First-principles data

PBEsol gives RbNbSe3 (Amm2) an incompressibility of 33 GPa.
GFN1-xTB (tight binding) predicts that ZrSi<sub>5</sub>N<sub>8</sub> (No. 6) has an incompressibility of 153 GPa.
LDA predicts that the Ag-Cd compound AgCd (No. 123) has an incompressibility of 112 GPa.
PBE gives diamond-cubic germanium (No. 227) an incompressibility of 61 GPa. Experiment gives Ge (Fd-3m) a bulk modulus of 76 GPa (isotropic aggregate from single-crystal data).
PBEsol gives the scandium gallium aluminum nitride Sc<sub>3</sub>GaAlN<sub>5</sub> (No. 8) an incompressibility of 214 GPa.
MACE-MPA-0 (machine-learned potential) predicts that the Co-Pt-Ni compound CoPt<sub>7</sub>Ni<sub>6</sub> (No. 12) has an incompressibility of 225 GPa.
MACE-MPA-0 (machine-learned potential) gives zinc blende scandium mononitride an incompressibility of 142 GPa. As measured, ScN (Fm-3m) has a bulk modulus of 221 GPa (powder, synchrotron XRD in a diamond anvil cell to 53.9 GPa).
r2SCAN gives GaAlO3 (Pm-3m) an incompressibility of 190 GPa.
r2SCAN gives bcc molybdenum an incompressibility of 275 GPa. Experiment gives it a bulk modulus of 272.5 GPa (bcc).
PET-MAD-S 1.6 (machine-learned potential) gives SiSn (P3m1) an incompressibility of 57 GPa.
PBE+D3(BJ) predicts that PbSiO<sub>3</sub> (lead metasilicate) (No. 63) has an incompressibility of 130 GPa. When PbSiO3 (P2/c) is measured, the bulk modulus is 52 GPa (synchrotron X-ray diffraction in a diamond anvil cell with helium).
MACE-MPA-0 (machine-learned potential) gives the calcium cadmium zinc oxide CaCd<sub>2</sub>ZnO<sub>4</sub> (No. 38) an incompressibility of 86 GPa.
PBE+D3 predicts that antiperovskite Ca<sub>3</sub>PbO has an incompressibility of 54 GPa.
PET-OMat-S (machine-learned potential) predicts that the gallium arsenide Ga<sub>4</sub>As<sub>3</sub> (No. 166) has an incompressibility of 53 GPa.
PET-OMat-S (machine-learned potential) gives Ta<sub>3</sub>NbC<sub>2</sub>N<sub>2</sub> (No. 156) an incompressibility of 222 GPa.
MACE-MPA-0+D3(BJ) (machine-learned potential) predicts that anatase (titania) has an incompressibility of 181 GPa. When TiO2 (I41/amd) is measured, the bulk modulus is 190 GPa (anatase, 298 K, isothermal).
PBE gives AuCu<sub>3</sub>OS (No. 160) (fixed AgCu<sub>3</sub>OS cell) an incompressibility of 56 GPa.
EAM (force field) gives NiAl (P4/mmm) (on the lattice of TiAl) an incompressibility of 45 GPa. In experiments on unstrained NiAl (Pm-3m), the bulk modulus is 166 GPa.
EAM (force field) predicts that Al3Co (Pm-3m) has an incompressibility of 101 GPa.
PBEsol predicts that ZnTe (R3m) has an incompressibility of 51 GPa. Measurements on ZnTe (F-43m) find a bulk modulus of 51 GPa.
AM05 predicts that the rubidium indium scandium selenide Rb<sub>2</sub>InScSe<sub>4</sub> (No. 121) has an incompressibility of 20 GPa.
PBEsol predicts that NbN (niobium mononitride) (No. 109) has an incompressibility of 338 GPa. In experiments on NbN (hexagonal epsilon-NbN, P63/mmc), the bulk modulus is 360 GPa (powder, synchrotron XRD in diamond-anvil cell).
PBEsol gives the yttrium scandium nitride YSc<sub>4</sub>N<sub>5</sub> (No. 12) an incompressibility of 200 GPa.
PET-OMAD-S (machine-learned potential) gives the zirconium titanium nitride ZrTi<sub>2</sub>N<sub>3</sub> (No. 10) an incompressibility of 260 GPa.
GFN1-xTB (tight binding) gives the Al-W compound AlW<sub>7</sub> (No. 65) an incompressibility of 223 GPa.
PET-OMat-S (machine-learned potential) predicts that Ta<sub>2</sub>Cr<sub>3</sub>CN<sub>4</sub> (No. 38) has an incompressibility of 297 GPa.
PET-MAD-S 1.6+D3(BJ) (machine-learned potential) gives Ga<sub>2</sub>TeSe (No. 186) an incompressibility of 29 GPa.
PET-OMat-S (machine-learned potential) gives the tin arsenide Sn<sub>3</sub>As<sub>4</sub> (No. 215) an incompressibility of 31 GPa.
PBE+rVV10L predicts that CdI2-type magnesium bromide has an incompressibility of 17 GPa.
r2SCAN gives cubic pyrochlore silver antimonate an incompressibility of 149 GPa.
SevenNet-l3i5 (machine-learned potential) gives Zr<sub>3</sub>CN<sub>2</sub> (No. 12) (ordered C2/m structure with 44% unlike-atom pairs) an incompressibility of 233 GPa.
PBEsol predicts that cassiterite (stannic oxide) (P = 5 GPa) has an incompressibility of 216 GPa. Experimentally, SnO2 (P42/mnm) at ambient pressure has a bulk modulus of 212.3 GPa (adiabatic).